DFT results

With DFT-PBE, we obtain for GdSF (P4/nmm) a B0 of 100 GPa.
With DFT-r2SCAN, we obtain for uranium dialuminide (P63/mmc) a maximum on-site magnetic moment of 1.91 μ_B, a Js of 0.00 T, a magnitude of the spin polarisation of the Fermi-level density of states of 0.0 % and an energy of the lowest non-ferromagnetic order relative to the ferromagnetic state of -48 meV per magnetic atom.
With PBEsol+DMFT at 600 K, we obtain for Ba2Cl2CuO2 (I4/mmm) (double counting: following, kelvin: 600) a share of the density of states projected onto magnetic ions at the poorer gap edge in dynamical mean-field theory (0 if there is no gap or a wide band sets it) of 77 %.
With DFT-r2SCAN, we obtain for alpha-Al2BaGe2 a formation enthalpy of -0.49 eV/atom.
With DFT-HSE06, we obtain for BBr2KO3Zn2 (R32) a calculated lowest direct bandgap of 5.41 eV. Experiment gives it an optical gap of 5.93 eV (UV absorption).
With DFT-r2SCAN, we obtain for Cs2ThBr6 (Fm-3m) a formation enthalpy of -2.10 eV/atom.
With Slack's formula on r2SCAN's elastic constants, we obtain for BaCdSnTe4 (I-4) a lattice thermal conductivity estimated with the Slack equation at room temperature of 1.3 W/(m K).
With DFT-r2SCAN, we obtain for palladium tetrafluoride (Cmce) (no spin) a mean atomic volume of 12.2 A^3/atom. In experiments on PdF4 (Fdd2), the volume is 12.57 Å³/atom (diffraction).
With DFT-r2SCAN, we obtain for K4Li3As7Te7O42 (P3) a net spin moment of 0.00 μ_B/atom.
Calculations on BaMnS2 (Pnma) with DFT-r2SCAN yield a maximum on-site magnetic moment of 4.01 μ_B, a Js of 0.00 T and an energy of the lowest non-ferromagnetic order relative to the ferromagnetic state of -152 meV per magnetic atom.
With DFT-r2SCAN, we obtain for ETO (Imma) a B0 of 191 GPa. As measured, EuTiO3 (cubic perovskite, Pm-3m) has a bulk modulus of 180.9 GPa (powder, 300 K, high-pressure x-ray diffraction).
Calculations on K2O13V5 (C2) with r2SCAN+U yield a calculated bandgap of 1.22 eV.
Calculations on B2Mo2Ti (P4/mbm) with DFT-r2SCAN yield a calculated bandgap of 0.00 eV.
Calculations on Ca3La2Pb3 (P63/mcm) with DFT-r2SCAN yield a formation enthalpy of -0.75 eV/atom.
Calculations on MnSiSm (P4/nmm) with DFT-r2SCAN (remark: 4f moments left out) yield a maximum on-site magnetic moment of 3.69 μ_B, a Js of 0.00 T, a magnitude of the spin polarisation of the Fermi-level density of states of 0.0 % and an energy of the lowest non-ferromagnetic order relative to the ferromagnetic state of -180 meV per magnetic atom.
With r2SCAN+rVV10, we obtain for AsNaZn (P-6m2) a formation enthalpy of -0.48 eV/atom.
Calculations on BeSbF5 (Pnma) with r2SCAN+rVV10 yield a formation enthalpy of -2.91 eV/atom.
Calculations on thallium oxychloride (R-3m) with DFT-HSE06 yield a calculated bandgap of 1.71 eV.
With r2SCAN+rVV10, we obtain for Ni4Sb4V3 (P-43m) a calculated bandgap of 0.00 eV.
Calculations on natisite-type lithium titanium silicate (gap: HSE06, wavelength: 589, thickness: 500) with r2SCAN with independent particles and HSE06's gap, at 589 nm yield a refractive index at 589 nm (for photon energies below the direct gap) of 1.83 and a refractive-index anisotropy Δn at 589 nm (when below the direct energy gap) of 0.090.
Calculations on HfMoO7Se (P1) with r2SCAN+D4 yield a me* of 3.72 m0.
With DFT-r2SCAN, we obtain for Ba2O6Sr (P-62m) a mean atomic volume of 18.7 A^3/atom.
With DFT-PBE, we obtain for O4Pb2Te (C2/m) a mass per unit volume of 6.92 g/cm³, an energy relative to the most stable decomposition products of 46 meV atom⁻¹ and an E_coh per atom of 4.03 eV/atom.
Calculations on barium magnesium fluoride (Cmc21) with G0W0@r2SCAN yield a G0W0-corrected r2SCAN minimum direct band gap of 11.59 eV and a difference between the direct and fundamental band gaps (G0W0 from r2SCAN) of 0.00 eV. In the lab, it shows an optical gap of 9.5 eV (absorption onset from transmission and excitation spectra).
With DFT-PBE, we obtain for B2BaSe4 (Cccm) a formation enthalpy of -0.72 eV/atom.
Calculations on CoK4Mo4O15 (P-3) with r2SCAN+U yield a mean atomic volume of 15.6 A^3/atom. As measured, it has a volume of 15.53 Å³/atom (298 K, diffraction).
Calculations on dysprosium dihydride (Fm-3m) with DFT-PBE yield a mass per unit volume of 7.76 g/cm³ and a total DOS at the Fermi energy of 0.23 per eV per atom. In the lab, it shows a density of 7.76 g/cm³ (fluorite).
With DFT-r2SCAN, we obtain for GeRhTi (Pnma) a formation enthalpy of -0.82 eV/atom.
Calculations on AlRbSe2 (C2/c) with r2SCAN+rVV10 yield a net spin moment of 0.00 μ_B/atom.
Calculations on barium vanadium sulfide (Cmc21) with HSE06+D3 yield a maximum on-site magnetic moment of 0.91 μ_B and a Js of 0.00 T.
Calculations on F6PbSnTl2 (P1) with r2SCAN+rVV10 yield a shear modulus of 8.9 GPa and an E of 24 GPa.
With DFT-PBE, we obtain for Ir5Mn3Nb2 (P4/m) a maximum on-site magnetic moment of 3.08 μ_B, a Js of 0.00 T, a magnitude of the spin polarisation of the Fermi-level density of states of 0.0 % and an energy of the lowest non-ferromagnetic order relative to the ferromagnetic state of -303 meV per magnetic atom.